Simulation summary

crystal; symmetry; method; result; measured
beryllium silicate; P-1, No. 2; DFT-HSE06; calculated Eg^dir 7.14 eV; Be2SiO4 (R-3): band gap 8.5 eV (single crystal, 300 K, estimate from VUV reflection and luminescence excitation spectra)
ThSn2O4; I4/mmm, No. 139; DFT-HSE06; calculated Eg^dir 2.22 eV; -
SrGa2Te4; Cccm, No. 66; DFT-HSE06; calculated Eg^dir 1.24 eV; SrGa2Te4 (I4/mcm): band gap 0.93 eV (powder, 295 K, diffuse reflectance)
titanium tetrafluoride; I41/a, No. 88; r²SCAN+U+rVV10; calculated Eg^dir 5.35 eV; -
CsInBr3; P21/c, No. 14; HSE06+D3; "calculated Eg^dir 2.08 eV; calculated band gap in the presence of spin-orbit coupling 1.42 eV; density ρ 4.44 g/cc; energy above the convex hull of competing phases 26 meV per atom"; -
AcAl2N3; Cmc21, No. 36; DFT-HSE06; "calculated Eg^dir 3.39 eV; calculated band gap in the presence of spin-orbit coupling 3.28 eV"; -
Ca3CdO4; Cmmm, No. 65; DFT-HSE06; "calculated Eg^dir 4.55 eV; calculated band gap in the presence of spin-orbit coupling 4.25 eV"; -
LiBaBeO(BO3); P31c, No. 159; DFT-r2SCAN; calculated Eg^dir 4.75 eV; -